Simulation summary

w-indium nitride | CHGNet 0.3.0 (machine-learned potential) | volume 16.1 Å³/atom; vs measured: volume 15.39 Å³/atom (diffraction)
VSe2 (vanadium diselenide) (P-3m1) | PBE+D3(BJ) (remark: not the ground state) | volume 18.8 Å³/atom
ZnMn2Se4 (Fd-3m), -1% biaxial strain in the (001) plane | DFT-PBEsol | volume 20.2 Å³/atom
HfTa5C6 (P-3m1) | DFT (r2SCAN) | volume 11.3 Å³/atom
KCuMnS2 (I-4m2) | PET-OMat-S (machine-learned potential) | volume 21.1 Å³/atom
SnC (tin carbide) (P63mc) | PBEsol+D3(BJ) | volume 15.6 Å³/atom
CoZnAsBr (R3m), +2.4% biaxial strain in the (0001) plane | PET-MAD-S 1.6 (machine-learned potential) | volume 21.4 Å³/atom
Fe3O4 (Fd-3m), at 8 GPa | SevenNet-l3i5 (machine-learned potential) | volume 10.5 Å³/atom; vs measured: Fe3O4 (Fd-3m) at ambient pressure: volume 10.57 Å³/atom (diffraction)
Ti3Ir3GeSi2 (P-6), -2% (0001) biaxial strain | DFT-PBEsol | volume 14.2 Å³/atom
CdZn4S4Se (R3m) | PET-OMat-S (machine-learned potential) | volume 21.9 Å³/atom
ScInO3 (P63/mmc) | DFT-PBE | volume 13.2 Å³/atom
Pb4Zn4S7Se (Cm) | DFT-PBEsol | volume 23.6 Å³/atom
MgZn4O5 (R3m), pressure: 5 GPa | MACE-MPA-0+D3(BJ) (machine-learned potential) | volume 11.7 Å³/atom
CrWMoC2 (R3m) | DFT-PBE | volume 11.0 Å³/atom
Mo4SSeTe6 (Pm), +1.5% uniaxial strain parallel to [010] | rev-vdW-DF2 | volume 24.1 Å³/atom
SmLaSb2Te2 (P4mm) | DFT-PBEsol | volume 29.2 Å³/atom
Ga3NO3 (P63/m) | PET-MAD-S 1.6 (machine-learned potential) | volume 13.0 Å³/atom
Sn9Si7 (Cm), +3.6% biaxial strain in the (001) plane | DFT-PBEsol | volume 28.8 Å³/atom
Pb2TiSnO6 (Pmm2), -0.5% uniaxial strain parallel to [100] | MACE-MPA-0 (machine-learned potential) | volume 13.7 Å³/atom
Al2NP (P3m1) | DFT (r2SCAN) | volume 14.9 Å³/atom
B2 MnPd (Pm-3m) | revPBE (remark: not the ground state) | volume 15.6 Å³/atom; vs measured: volume 15.63 Å³/atom (diffraction)
Fe3NiC4 (Cm) | DFT-PBE | volume 8.2 Å³/atom
TaNb4VN6 (P4/mmm), pressure: 5 GPa | DFT-PBEsol | volume 10.1 Å³/atom
Fe3N (P6322), -1% biaxial strain in the (11-20) plane | DFT-PBEsol | volume 9.6 Å³/atom; vs measured: unstrained Fe3N (P6322): volume 10.58 Å³/atom (diffraction)